DFT results

formula  space group  case  functional  remark  result  measured
MoTa2CN2  #38  +3.6% [001]/[100] shear strain  r²SCAN  -  mean distance to the nearest neighbour 2.052 Å; shortest distance from Ta to its first shell of neighbours 2.135 Å; longest distance from Ta to its first shell of neighbours 2.207 Å  -
Y6NiI10  P-1  -0.75% uniaxial strain along [001]  GGA-PBEsol  -  lattice constant a 7.502 Å; lattice constant b 9.422 Å; lattice constant c 9.367 Å; density 5.167 g/cm³; mean distance to the nearest neighbour 2.889 Å; shortest distance from Y to its first shell of neighbours 2.610 Å  Y6NiI10 (P-1): a = 7.57 Å (single crystal, 293 K, single-crystal X-ray diffraction, on the paper's own axes)
SnNbPb2O6  #87  -  GGA-PBEsol  -  calculated band gap 0.0 eV  -
RuCoNiAl6  P-3m1  P-3m1 order with 33% unlike pairs  PET-OMat-S (machine-learned potential)  -  volume 16 Å³ per atom  -
Al6V4O15  #1  -  PBE+U  -  formation energy -2.9 eV per atom  -
SrAl2SnO6  I-42m  at 4 GPa  r²SCAN  -  change in volume -2.112 %  -
FeSbI  Pmn21  -  SevenNet-0 (machine-learned potential)  doubtful: it relaxed to a cell whose proportions differ from the given one's by over 8%  bulk modulus 56 GPa  -
GaAsP2  -  sheet, +1.5% uniaxial strain along a shortest lattice vector, other dimensions held  HSE06@PBE  doubtful  ionization potential 6.2 eV  -
Ga2InBiO6  #148  R-3 ordering, 0% unlike pairs  GGA-PBE  -  formation energy -1.6 eV per atom  -
silver chromium diselenide (AgCrSe2)  #160  biaxially strained by +0.5% in the (0001) plane  GGA-PBE  -  lattice constant a 3.774 Å; lattice constant c 20.99 Å; density 6.115 g/cm³; mean distance to the nearest neighbour 2.552 Å; shortest distance from Cr to its first shell of neighbours 2.534 Å; longest distance from Cr to its first shell of neighbours 2.589 Å  unstrained AgCrSe2 (hexagonal delafossite-type, polar R3m): a = 3.68, c = 21.225 Å
ScGa3O6  #148  R-3 ordering, 29% unlike pairs  MACE-MPA-0+D3(BJ) (machine-learned potential)  -  formation energy -2.5 eV per atom  -
L12 Ga3Sc  #221  -  optB86b-vdW  -  bulk modulus 77 GPa  -